DFT results

| Formula | Space group | System | Theory | Remark | Result | experiment |
|---|---|---|---|---|---|---|
| PdU2S4 | Fdd2 | - | r2SCAN | - | atomic volume 21.6 Å³ per atom | volume = 21.10 Å³/atom (diffraction) |
| SrW6Br6Cl8 | R-3 | temperature: 300 | HSE06 | - | κL,c (300 K, BTE, HSE06) 0.38 W/m-K | - |
| ZrNbAl6 | Fm-3m | spin-orbit: if heavy | linear response in r²SCAN | - | λe-ph 0.57 | - |
| YTaIr2Sb2 | I-42d | (102) facet | r2SCAN | - | vacuum work function 3.96 eV | - |
| YCoC | P42/mmc | temperature: 300 | r2SCAN | without scattering by electrons or spins; metallic, and in good metals electrons carry most of the heat; the lattice part leaves out scattering by electrons, so may be too high | lattice thermal conductivity along the most conductive direction at room temperature (BTE, r2SCAN) 46.19 W/m-K; average LTC at room temperature excluding isotope scattering, from r2SCAN Boltzmann transport calculations 36.60 W/m-K; a-axis lattice thermal conductivity at room temperature (r2SCAN, phonon BTE) 46.19 W/m-K; phonon thermal conductivity along b at room temperature from r²SCAN Boltzmann transport calculations 46.19 W/m-K; lattice thermal conductivity κL in the c direction at room temperature from the phonon BTE with the r2SCAN functional 16.01 W/m-K | - |
| Sr6Mg23Cd | Fm-3m | - | r2SCAN | - | r2SCAN full-QHA average linear CTE at room temperature 20.0 10⁻⁶/K; fraction of the positive contribution to thermal expansion canceled by modes with negative Grüneisen parameters at room temperature (r2SCAN) 9 %; (∂P/∂T)_V (high-T limit, r2SCAN) 1.67 MPa/K | - |
| TiTaO4 | Cmmm | - | r²SCAN+U | - | atomic volume 11.5 Å³ per atom | - |
| Y3RhO | Pnma | - | r2SCAN | - | modulus of elasticity in shear 36 GPa; E-modulus 96 GPa | - |
| In5AsSe6 | C2 | - | r²SCAN+rVV10 | - | modulus of elasticity in shear 17 GPa; E-modulus 42 GPa | - |
| HfSnTe3 | Fddd | temperature: 600, bands: hse06, carriers: holes, doping: 19 | phonons at Γ and the response to a field (r²SCAN) | - | ε_static as supplied to AMSET 29.8; effective polar phonon energy 16 meV | - |
| SrMgZnN2 | C2/m | - | HSE06 | - | computed band gap 1.54 eV | - |
| Li12B4O3N | R3m | NM calculation | r2SCAN | - | crystallographic density Dx 1.65 g/cm3; atomization energy per atom 3.77 eV/atom; DOS at EF 0.167 per eV per atom | - |
| Al2SiAs2Se2 | P-42m | - | r²SCAN+rVV10 | - | atomic volume 22.9 Å³ per atom | - |
| B5As4P | I-4 | - | r2SCAN | - | atomic volume 13.2 Å³ per atom | - |
| BaGe4O9 | P321 | (10-10) facet | r2SCAN | - | surface energy 1.22 J/m² | - |
| AgBiSe2 | Fd-3m | - | r²SCAN+rVV10 | - | net magnetization 0.00 μB per atom | - |
| Cr3PdN | Pm-3m | - | OFR2 | - | atomic volume 11.6 Å³ per atom | - |
| Li4Ga2Al | R-3m | (01-12) facet | r2SCAN | - | surface energy 0.64 J/m² | - |
| LiAg2Ge | Fm-3m | - | r²SCAN, from the Fermi surface | - | average plasma frequency 6.81 eV | - |
| RbTaN2 | I-42d | (112) facet | r2SCAN | may be polar | surface energy 1.72 J/m² | - |
| CaAl3 | Pm-3m | - | r2SCAN | - | enthalpy of formation -0.14 eV/atom | - |
| Li3Se4 | C2 | - | r²SCAN+rVV10 | - | compression modulus 29 GPa | - |
| ordered In0.2Ga0.8N | Cmc21 | - | HSE06 | - | net magnetization 0.00 μB per atom | - |
| HgZn2Te3 | Cmc21 | - | HSE06 | - | computed direct gap Eg^dir 1.37 eV; crystallographic density Dx 6.39 g/cm3; energy relative to competing phases 9 meV atom⁻¹ | - |
| cubic GaN | - | - | r2SCAN | - | enthalpy of formation -0.65 eV/atom | GaN (P63mc): formation enthalpy = -100 kJ/mol |
| TiMo2C2 | R-3m | - | linear response in LDA | - | largest Stoner product 0.42 | - |
| MgSb2 | I4122 | - | r²SCAN+rVV10 | - | modulus of elasticity in shear 14 GPa; E-modulus 37 GPa | - |
| BPON2 | Cc | - | r2SCAN | - | net magnetization 0.00 μB per atom | - |
| HgBeTe2 | I-42d | (102) facet | r2SCAN | - | surface energy 0.26 J/m² | - |
| Hf2V3Si | P63/mmc | NM calculation | r2SCAN | - | enthalpy of formation -0.32 eV/atom | - |
| LaAcAl2O6 | P4/mmm | (101) facet | r2SCAN | - | surface energy 1.60 J/m² | - |
| Bi4Ru3IrO14 | R-3m | double counting: following, bands: r2scan, kelvin: 600 | r²SCAN+DMFT at 600 K | with mostly assumed scattering | κe(600 K) from paramagnetic DMFT 9.5 W/m-K | - |